Calculated properties

[r²SCAN+D3(BJ)] SrZrF6 in Cmme: lowest optical phonon at the zone centre (negative if imaginary) = -33.03 cm⁻¹, mean electronic relative permittivity = 2.401, long-wavelength refractive index (mean over directions) = 1.549
[DFT (PBEsol)] cubic LuPd2Sn in Fm-3m: lowest optical phonon at the zone centre (negative if imaginary) = 77.99 cm⁻¹, electron-phonon coupling constant λ = 0.767, electrons' mean free path at 300 K = 4.034 nm; vs expt.: electron–phonon coupling constant = 0.58 (polycrystal, by McMillan's formula, inverted McMillan formula from Tc and the Debye temperature)